First-principles data

## TaNi₆Zn [P6̄m2]
HISS results
calculated bandgap energy: 0.00 eV

## Cd3ZnSe4 [I-42m]
Stillinger-Weber (force field) results
atomic volume: 26.4 Å^3/atom

## VCo₃Al₂ [P4/mmm], -2.4% uniaxial strain along [001]
r2SCAN results
net magnetization: 0.37 μB/atom

## LiMgN₃O₆ [R3m]
PBEsol results
GH: 13.31 GPa
Hill Young's modulus EH: 35.70 GPa
Hill-averaged Poisson ratio: 0.341
vL (polycrystal): 4.934 km s⁻¹
shear sound speed (polycrystalline): 2.421 km s⁻¹

## LaPdInGa₂ [I4̄m2]
PBEsol results
electronic density of states near the Fermi level (within about 0.2 eV): 0.433 states/eV per atom
GH: 42.76 GPa
Hill Young's modulus EH: 111.1 GPa
elastic stiffness c11: 135.6 GPa
elastic stiffness c12: 60.01 GPa
elastic stiffness c13: 74.10 GPa

## CdP₂ (cadmium diphosphide) [Pna2₁]
r2SCAN results
formation energy from the elements: -0.20 eV per atom

## C15 HfNi2 [Fd-3m]
AM05 results
electronic density of states near the Fermi level (within about 0.2 eV): 0.640 states/eV per atom

## YbOCl (ytterbium oxide chloride) [R3̄m]
rVV10 results
atomic volume: 18.7 Å^3/atom

## 21R-SiC [R3m], +3.6% uniaxial strain along [1-100], other dimensions held
r2SCAN results
wavenumber of the lowest-lying optical phonon at the Brillouin zone centre (negative if imaginary): 127.1 1/cm
relative permittivity εr (electronic contribution, averaged over directions): 6.710
n_avg (long-wavelength limit, mean over directions): 2.590
experiment: unstrained SiC (moissanite, P63mc): refractive index 2.67; unstrained SiC (phase not stated): electronic permittivity 6.7 (table mostly at 300 K)

## AlSc₄InN₆ [P3m1]
DD-r²SCANH results
calculated bandgap energy: 1.56 eV

## palmierite-type strontium orthovanadate, -3.6% biaxial strain in the (0001) plane, other dimensions held
DD-RSH-CAM results
calculated Eg^dir: 7.439 eV
experiment: unstrained Sr3V2O8 (rhombohedral, R-3m): optical gap 3.85 eV (fundamental absorption boundary, optical absorption)

## Rb2NbSeI2Br3 [Fmm2]
PBEsol results
formation energy from the elements: -1.26 eV per atom

## wurtzite boron monophosphide, -1.6% uniaxial strain along [0001]
r2SCAN results
wavenumber of the lowest-lying optical phonon at the Brillouin zone centre (negative if imaginary): 220.3 1/cm
κl,avg (300 K): 452.4 W/(m K)
lattice contribution to the thermal conductivity normal to the c axis at 300 K: 471.1 W/(m K)
c-axis lattice thermal conductivity at 300 K: 415.0 W/(m K)
lattice thermal conductivity (κxx + κyy + κzz)/3 at 300 K with one isotope per element: 492.4 W/(m K)
experiment: unstrained BP (cubic, F-43m): thermal conductivity 500 W/(m K) (298 K); unstrained BP (zincblende, F-43m): thermal conductivity 460 W/(m K)

## Zr₂NiGe [P2₁/m]
PBEsol results
atomic volume: 17.4 Å^3/atom

## LaCoH₆ [R3̄m]
GAM results
static relative permittivity: 45.1

## L12 Ni₃Pd
WC results
net magnetization: 0.61 μB/atom
experiment: Ni0.75Pd0.25 (alloy, Fm-3m): saturation moment per atom 0.59 μB

## TaV₂Mo₅ [I4/mmm]
PET-OMat-S (machine-learned potential) results
remark: without LO-TO splitting
ω_max(Γ): 270 1/cm

## InGa₂Sb₃ [Cmc2₁]
HSE06 results
calculated bandgap energy: 0.49 eV

## zinc-blende cadmium(II) selenide [F4̄3m], -1.5% biaxial strain in the (111) plane
LDA results
atomic volume: 26.5 Å^3/atom
experiment: unstrained CdSe (P63mc): volume 28.05 Å³/atom (diffraction)

## NaAsCO [R-3]
r2SCAN results
wavenumber of the lowest-lying optical phonon at the Brillouin zone centre (negative if imaginary): 45.89 1/cm
relative permittivity εr (electronic contribution, averaged over directions): 3.626
n_avg (long-wavelength limit, mean over directions): 1.904

## RhPt₂ [Immm]
HSE06 results
atomic volume: 14.6 Å^3/atom

## Y₃PdAg₂ [P4/mmm], on the lattice of Y3PdZn2
r2SCAN results
wavenumber of the lowest-lying optical phonon at the Brillouin zone centre (negative if imaginary): 60.51 1/cm

## TiVMo₂O₆ [R3], +2.4% biaxial strain in the (0001) plane
r2SCAN results
calculated bandgap energy: 0.00 eV

## AlGa₃N₂Sb₂ [P3m1]
r2SCAN results
remark: without LO-TO splitting
ω_max(Γ): 680 1/cm